DFT results

[r²SCAN] Li2Co2Ge2O7 (Ama2): largest on-site spin moment = 2.620 μ_B
[HSEsol] TiF3, sheet, -2% biaxial strain in its plane: largest on-site spin moment = 0.928 μ_B
[LDA] FeHf2NbO8 (Cmm2): largest on-site spin moment = 3.905 μ_B
[PBE+U] Ag4Cr3CoO8 (C2/m): largest on-site spin moment = 2.950 μ_B
[GGA-PBE] La2Rh3Ni2C4 (Fmmm): largest on-site spin moment = 0.000 μ_B
[PBE+U] Mn₂Ti₇K₂O₁₉ (C2/m, #12): largest on-site spin moment = 3.140 μ_B
[PBE+U] calcite-type manganese carbonate (remark: not the ground state): largest on-site spin moment = 4.706 μ_B; vs lab value: ordered moment = 5 μB (calcite, for Mn)
[rev-vdW-DF2] Bi₂MnP₂I₂ (R3̄m, #166), -1.5% biaxial strain in the (0001) plane: largest on-site spin moment = 4.028 μ_B, energy relative to the unstrained structure = 3.464 meV atom⁻¹, average of the two in-plane principal stresses (tension taken as positive) = -1.282 GPa
[r²SCAN] V₃FeBaO₁₀ (P1̄, #2): largest on-site spin moment = 3.950 μ_B
[GGA-PBEsol] Al₂Ni₉Ge (P4/mmm, #123), +2.25% biaxial strain in the (100) plane, other dimensions held: largest on-site spin moment = 0.252 μ_B, energy relative to the unstrained structure = 14.70 meV atom⁻¹, average of the two in-plane principal stresses (tension taken as positive) = 9.011 GPa
[GGA-PBEsol] TiFe₂SrO₆ (R3, #146): largest on-site spin moment = 3.586 μ_B
[PBE+U] PdCo₃K₂O₆ (C2/m, #12): largest on-site spin moment = 2.650 μ_B
[LAK] mercury chromium sulfide (Fd3̄m, #227): largest on-site spin moment = 3.090 μ_B; vs lab value: ordered moment = 2.71 μB (for Cr, 4.2 K)
[vdW-DF-cx] Mn₂P₂S₃Se₃ (R3, #146), +1% biaxial strain in the (0001) plane: largest on-site spin moment = 4.317 μ_B; vs lab value: unstrained MnPS1.5Se1.5 (alloy, layered rhombohedral, MnPSe3 type, R-3): ordered moment = 4.37 μB (for Mn, 15 K, neutron magnetic PDF)
[PBE+U] MnCoPt2O6 (Cmmm): largest on-site spin moment = 4.620 μ_B
[PBE+U] FeCrP₂O₈ (P2₁/m, #11): largest on-site spin moment = 4.340 μ_B
[r²SCAN] H₂FeO₂, 2D slab, +0.5% biaxial strain in its plane: largest on-site spin moment = 3.677 μ_B
[PBE+U] rutile nickel fluoride (P4₂/mnm, #136): largest on-site spin moment = 1.810 μ_B; vs lab value: ordered moment = 1.99 μB (rutile, powder, for Ni, neutron diffraction)
[r²SCAN] V₂ScLiO₇ (C2, #5): largest on-site spin moment = 0.000 μ_B
[GGA-PBE] manganese sulfide (P6₃/mmc, #194): largest on-site spin moment = 3.819 μ_B; vs lab value: MnS (α, Fm-3m): ordered moment = 5 μB (for Mn, 4.2 K)
[PBE+U] CdCoMnO4 (Pmmn): largest on-site spin moment = 3.250 μ_B
[GGA-PBEsol] Os4AlGaO8 (F-43m): largest on-site spin moment = 0.611 μ_B
[GGA-PBEsol] NiZnO₂ (R3̄m, #166): largest on-site spin moment = 1.520 μ_B
[GGA-PBEsol] Al₂MnTe₄ (Fmm2, #42), -1.6% biaxial strain in the (001) plane: largest on-site spin moment = 3.977 μ_B